First-principles data

compound  symmetry  system  method  remark  result  observed
orthorhombic perovskite CdSnO3  -  Bi_Cd, substitution level 1/8  SG4  -  calculated width of the largest electronic gap close to E_F 1.052 eV; calculated highest occupied to lowest unoccupied eigenvalue gap 0.000 eV  undoped CdSnO3 (Pnma): band gap = 3.0 eV (powder)
RaAl2Te4  I422  Y substituting for Ra, 1 in 4  HSE  -  calculated width of the largest electronic gap close to E_F 1.718 eV; calculated highest occupied to lowest unoccupied eigenvalue gap 0.000 eV  -
SrAl4O7  No. 15  S_O (site 4 of 4), substitution level 1/14  r²SCAN+rVV10  -  calculated width of the largest electronic gap close to E_F 4.253 eV; calculated highest occupied to lowest unoccupied eigenvalue gap 4.253 eV  SrAl4O7 (C2/c): optical gap = 5.11 eV (powder, doped with 15% Dy3+, combustion synthesis, UV absorption)
W2MoS4Te2  -  sheet  HSE  -  calculated width of the largest electronic gap close to E_F 1.840 eV; calculated highest occupied to lowest unoccupied eigenvalue gap 1.840 eV  -
AlGaN2  P3m1  Zn substituting for Ga, 1 in 9  HSE  -  calculated width of the largest electronic gap close to E_F 3.590 eV; calculated highest occupied to lowest unoccupied eigenvalue gap 0.000 eV; total spin magnetic moment of the cell 0.996 μB; largest atomic spin magnetic moment 0.163 μB  -
Cd5Hg3S8  No. 156  Te_S (site 3 of 8), substitution level 1/24  HSE12  doubtful  calculated width of the largest electronic gap close to E_F 1.302 eV  -
Al2PAs  No. 21  -  HSE  -  calculated width of the largest electronic gap close to E_F 2.123 eV; calculated highest occupied to lowest unoccupied eigenvalue gap 2.123 eV  -
epsilon-InSe  No. 187  -  DD-RSH-CAM  -  calculated width of the largest electronic gap close to E_F 1.423 eV; calculated highest occupied to lowest unoccupied eigenvalue gap 1.423 eV  band gap = 1.31 eV (4 K, near-band-edge photoluminescence peak)
O1-NiO2  -  -  rev-vdW-DF2  -  calculated width of the largest electronic gap close to E_F 0.769 eV; calculated highest occupied to lowest unoccupied eigenvalue gap 0.769 eV  -
Cd4HgS4Se  No. 1  Cl_S (site 4 of 4), substitution level 1/16  HSE  -  calculated width of the largest electronic gap close to E_F 1.487 eV; calculated highest occupied to lowest unoccupied eigenvalue gap 0.000 eV  -
NaAgF6  No. 148  neutral V_Na, supercell of 32 atoms  r²SCAN  -  calculated width of the largest electronic gap close to E_F 1.708 eV; calculated highest occupied to lowest unoccupied eigenvalue gap 0.000 eV  -
CaV2O5  No. 11  -  HSE  doubtful  calculated width of the largest electronic gap close to E_F 3.378 eV  -